DFT results

Compound  Space group  Case  Functional  Remark  Result  experiment
iron thallium germanide Fe₆TlGe  No. 123  -  DFT-r2SCAN  -  magnetization M 1.94 Bohr magnetons per atom  -
Ba-Ca-Mg compound BaCaMg  No. 74  -  MS-PBEl  -  mean density of states in a window of roughly ±0.2 eV centred on E_F 1.149 states/eV per atom  -
rubidium lead zinc fluoride Rb₂PbZnF₆  No. 225  at 5 gigapascals  DFT-PBEsol  -  volume 16.2 Å³/atom  -
ruthenium(III) oxide  No. 15  -  HSE12s+SOC  -  calculated band gap 0.00 eV  -
Ti-Mn compound Ti₃Mn  No. 71  -  DFT-HSE06  -  mean density of states in a window of roughly ±0.2 eV centred on E_F 0.445 states/eV per atom; average band velocity magnitude at E_F 4.221 10⁵ m/s  -
iridium platinum germanide IrPtGe₄  No. 123  -  MS0  -  volume 17.3 Å³/atom  -
Al₃InS₄Se₂  No. 8  -  optB88-vdW  -  volume 25.9 Å³/atom  -
Cu2CrS4  P-42m  -2% biaxial strain in the (001) plane  rVV10  -  lowest zone-center optical phonon frequency (negative if imaginary) 90.21 cm^-1  -
In3PAsSb  P3m1  -  DFT-PBEsol  -  volume 29.3 Å³/atom  -
Li-Y-Au-Al compound LiYAuAl  No. 216  -  DFT-r2SCAN  -  a-axis length 6.658 Å; calculated density 7.196 g/cm3; nearest-neighbor distance averaged over all atoms 2.883 Å  -
Ni6Te3Se  R3  -  MACE-MPA-0 (machine-learned potential)  -  volume 17.0 Å³/atom  -
GaAlAsSb  No. 156  -  mBEEF  -  electron effective mass m* 0.15 mₑ  -
Sn₃STe₅  No. 156  -  vdW-DF  -  calculated band gap 0.00 eV  -
TiV₂Si₂C₅  No. 156  -  DFT-PBEsol  -  volume 11.1 Å³/atom  -
Ti-Cu-Al compound TiCuAl₄  No. 65  -  DFT-HSE06  -  mean density of states in a window of roughly ±0.2 eV centred on E_F 0.324 states/eV per atom  -
Cs3TeO4F  P-43m  +1.5% biaxial strain in the (111) plane  DFT-r2SCAN  -  strain energy E_s 1.484 meV atom⁻¹; direction-averaged in-plane stress σ_ip (positive for tension) 0.587 GPa  -
Hf-Zr-Zn-In compound HfZrZnIn  No. 139  -  PET-OMAD-S (machine-learned potential)  -  polycrystalline shear modulus in the Voigt-Reuss-Hill approximation 46.65 GPa; E_Hill 121.5 GPa; highest Γ-point phonon frequency of the simulation cell 206.3 cm^-1; E_mix (ref. Zr₂ZnIn and Hf₂ZnIn, both P4/mmm) -2.524 meV atom⁻¹; Hill-averaged Poisson ratio 0.302; longitudinal wave speed c_L in a polycrystal 4.125 km/s  -
HfZrTa2Ge2  I4mm  +1% uniaxial strain along [110], other dimensions held  DFT-HSE06  -  mean density of states in a window of roughly ±0.2 eV centred on E_F 0.334 states/eV per atom; strain energy E_s 2.017 meV atom⁻¹; uniaxial stress σ (positive in tension) 3.458 GPa  -
Cu-Au-In compound Cu₂AuIn  No. 123  -  DFT-HSE06  -  mean density of states in a window of roughly ±0.2 eV centred on E_F 0.218 states/eV per atom; average band velocity magnitude at E_F 13.18 10⁵ m/s; polycrystalline shear modulus in the Voigt-Reuss-Hill approximation 38.26 GPa; E_Hill 103.3 GPa; elastic stiffness c11 166.7 GPa; elastic stiffness c12 77.94 GPa  -
trigonal selenium  No. 152  (10-10) in-plane biaxial strain of -1.5%  HSE06+D3  -  volume 29.3 Å³/atom  unstrained Se (P3121): volume = 26.10 Å³/atom (diffraction)
strontium calcium oxide SrCaO₄  No. 5  (001) in-plane biaxial strain of -1.5%  DFT (LDA)  -  strain energy E_s 3.003 meV atom⁻¹; direction-averaged in-plane stress σ_ip (positive for tension) -2.485 GPa  -
La-Pd-Sn compound La₂PdSn₃  No. 8  -  MACE-MPA-0 (machine-learned potential)  -  lowest zone-center optical phonon frequency (negative if imaginary) 51.99 cm^-1  -
Ti-Pt-Pd-Ga compound Ti₂PtPdGa₂  No. 187  -  PET-OMAD-S (machine-learned potential)  -  K_0 157 GPa  -
rhenium nitride Re₂N  No. 194  -  HSEsol  -  mean density of states in a window of roughly ±0.2 eV centred on E_F 0.246 states/eV per atom  -
rubidium potassium gold arsenide RbKAuAs  No. 38  -  DFT-PBEsol  -  electron effective mass m* 0.29 mₑ  -
BaAuSn  P63/mmc  +0.75% biaxial strain in the (11-20) plane  DFT-r2SCAN  -  volume 32.3 Å³/atom  -
tetragonal barium peroxide  -  -  r2SCAN+D3(BJ)-ATM  without LO-TO splitting  maximum zone-center phonon frequency (no LO-TO splitting) 911 cm^-1  highest zone-centre phonon = 843 cm⁻¹ (powder, Raman)
Zr-Co-Ni-Zn compound ZrCoNiZn  No. 216  -  PBEsol+DMFT  -  highest long-lived on-site d-electron moment in the paramagnetic (PM) phase 0.411 μ_B; maximum equal-time d-shell moment 1.447 μ_B; quasiparticle mass enhancement 1.491  -
Ca₃AsIBr₂  No. 123  -  B1WC  -  calculated band gap 2.24 eV  -
strontium disilicide  No. 62  -  PET-OMAD-S (machine-learned potential)  -  θ_D from elastic constants 297.5 K  SrSi2 (P4332): Debye temperature = 380 K (polycrystal, from elastic constants, quoted from Hashimoto et al.)
CdHOBr  No. 186  (0001) in-plane biaxial strain of +4.5%  r2SCAN+D3(BJ)  -  strain energy E_s 18.58 meV atom⁻¹; direction-averaged in-plane stress σ_ip (positive for tension) 3.925 GPa  -
Ag₄TiTe₂S₂  No. 5  -  B3LYP+SOC  -  highest Γ-point phonon frequency of the simulation cell 369.4 cm^-1; E_mix (ref. Ag₄TiTe₄ and Ag₄TiS₄, both I-42m) 3.092 meV atom⁻¹  -